- NiCuO₂(011̄2) (#166): r2SCAN vacuum work function 5.35 eV
- TiO2 (I4/m): PBEsol net magnetic moment μ 0.00 μB per atom
- Na₂Ge₃P₃ (#12): r²SCAN, with faces that a learned potential relaxed and DFT didn't formation energy of a 5 nm nanoparticle from MLIP-relaxed slabs (no DFT relaxation) -0.213 eV atom⁻¹
- ReCuCl₄ (#194): HSE06 calculated electronic band gap 1.10 eV
- BaMg2Bi2 (P-3m1), elements: metals: r2SCAN (remark: another defect is cheaper) lowest E_f (antisite pair) 2.89 eV
- In23SnGeBi23 (Pm): r²SCAN+rVV10 rigidity modulus 15 GPa, modulus of elasticity 40 GPa
- Ba6CaNi2W3O18 (P-3m1), face: (0 0 1): r²SCAN+U OER overpotential 0.69 V, free energy change from *OH to *O 1.92 eV, OH* binding free energy ΔG_OH 1.00 eV
- KGdHfO4 (P-421m): r2SCAN volume per atom 15.2 Å3/atom
- Mg2GaPN4 (Pmn21): HSE06 volume per atom 10.9 Å3/atom
- Ca2Y2O5 (Cmcm): PBE0 calculated minimum direct energy gap 5.93 eV, calculated fundamental gap including spin–orbit effects 5.84 eV, mass density 4.42 g/cm^3, formation energy ΔEcp relative to the most competing phases 60 meV/atom
- Ta₅TiC₂N (#8), Cu in dilute solid solution: r2SCAN Cu solution energy E_sol 2.60 eV, enthalpy of dissolution per Cu atom at saturation 2.75 eV, misfit volume of Cu -0.8 Å³, ΔH_sol(saturation) − ΔH_sol(elemental reference) 0.15 eV
- Sn₃NiAs₄(111) (#121), NSP calculation: r²SCAN+rVV10 γ_surf 0.72 J m-2
- oldhamite (CaS): r2SCAN volume per atom 23.1 Å3/atom [measured: volume = 23.03 Å³/atom (diffraction)]
- Zr₅Bi₂O₁₃ (#14): r2SCAN rigidity modulus 65 GPa, modulus of elasticity 162 GPa
- Sc₃YRb₄S₈ (#166): r2SCAN enthalpy of formation -2.03 eV atom⁻¹
- Zn₂LaRbSb₂O(001) (#129): r²SCAN+rVV10 vacuum work function 1.63 eV